DFT results

Crystal; Symmetry; Case; expt.; Functional; Remark; Result
BaSrTi2O6; P4/mmm; -1% uniaxial strain along [001]; Ba0.5Sr0.5TiO3 (alloy, Pm-3m): optical gap = 3.96 eV (film); r2SCAN+D3(BJ); -; calculated band gap 2.2 eV
Zn4TeO7; F-43m; -; -; DFT (LDA); -; formation energy -1.5 eV/atom
Co2GaAl; P4/mmm; (100) in-plane biaxial strain of +0.8%; -; DFT (PBE); -; "lattice constant c 5.763 Å; density 7.512 g/cm³; mean distance to the nearest neighbour 2.487 Å; shortest distance from Co to its first shell of neighbours 2.486 Å; longest distance from Co to its first shell of neighbours 2.491 Å; strain normal to the (100) plane -0.838 %"
L12 Pt3In; Pm-3m; -; -; DFT (r2SCAN); -; "density of states within about 0.2 eV of the Fermi level 0.730 states/eV per atom; mean Fermi velocity 4.099 10⁵ m/s; melting point 1373 K"
orthorhombic Ni2Ge; -; -; -; DFT (PBE); -; longest distance from Ge to its first shell of neighbours 2.812 Å
Sc2GaN3; P-3m1; on the lattice of Sc2AlN3; -; DFT (PBE); -; calculated band gap 0.8 eV
wurtzite ZnS; -; -; hole mass = 1.4 m_e (along c, top); WC; -; hole mass (harmonic mean over directions) 0.436 m_e
AlB7As8; Pmm2; -; -; r2SCAN+D3(BJ); -; "density 3.798 g/cm³; mean distance to the nearest neighbour 1.964 Å; lattice constant a 3.423 Å; lattice constant b 7.443 Å; lattice constant c 12.05 Å; mean distance from the As site to its first shell of neighbours 1.962 Å"
Hf2Si3C5; P3m1; +3% biaxial strain in the (11-20) plane, other dimensions held; -; DFT (PBEsol); doubtful; static dielectric constant 17
Si3Ge3N8; R3; ε_[0001] = +1.5%, uniaxial; -; PBE+D3(BJ); -; volume 11 Å³/atom
HfZr2Ta3N6; Pmm2; (010) in-plane biaxial strain of -1%; -; DFT (PBE); -; "lattice constant a 3.140 Å; lattice constant b 4.511 Å; lattice constant c 9.466 Å; density 12.23 g/cm³; mean distance to the nearest neighbour 2.210 Å; shortest distance from Ta to its first shell of neighbours 2.171 Å"
In4PAs3; Pmm2; -; -; DFT (PBE); -; lowest optical phonon at the zone centre (negative if imaginary) 47.30 cm⁻¹
antiperovskite CdCNi3; Pm-3m; -; -; DFT (r2SCAN); -; volume 11 Å³/atom
NaCr4F13; I-4; -; -; DFT (r2SCAN); -; net magnetic moment 0.0 μB/atom
Sr2HfSnO6; Fm-3m; -; -; DFT (PBEsol); -; formation energy -2.9 eV/atom
TiMoS4; P-6m2; -; -; r2SCAN+D3(BJ); -; "lattice constant a 3.243 Å; lattice constant c 12.14 Å; density 4.086 g/cm³; mean distance to the nearest neighbour 2.413 Å; shortest distance from Ti to its first shell of neighbours 2.408 Å; longest distance from Ti to its first shell of neighbours 2.408 Å"